Hg$_{4}$SSe$_{3}$ in P3m1, #156
functional: DFT (PBEsol)
atomic volume: 28 Å^3/atom

PbTi2SnO6 in Fm-3m, at 8 GPa
functional: B3PW91
atomic volume: 12 Å^3/atom

AsBiMoTa in Imm2, #44
functional: PET-OMAD-S (machine-learned potential)
remark: doubtful: it relaxed to a cell whose proportions differ from the given one's by over 8%
atomic volume: 19 Å^3/atom

S (elemental sulfur) in P2$_{1}$/c, #14, at 3 GPa
functional: HSE06+D3
atomic volume: 22 Å^3/atom
expt.: S (Fddd) at ambient pressure: volume = 25.52 Å³/atom (diffraction)

Au$_{2}$Ir$_{3}$ in R-3m, #166
functional: r2SCAN meta-GGA
atomic volume: 15 Å^3/atom

C$_{2}$NNb$_{3}$ in Immm, #71
functional: OFR2
atomic volume: 11 Å^3/atom

Ga$_{7}$InSe$_{6}$Te$_{2}$ in P3m1, #156, at 2 GPa
functional: r²SCAN+D3(BJ)
atomic volume: 25 Å^3/atom

CoIn$_{2}$NiSn$_{2}$ in R3m, #160
functional: PET-MAD-S 1.6 (machine-learned potential)
atomic volume: 19 Å^3/atom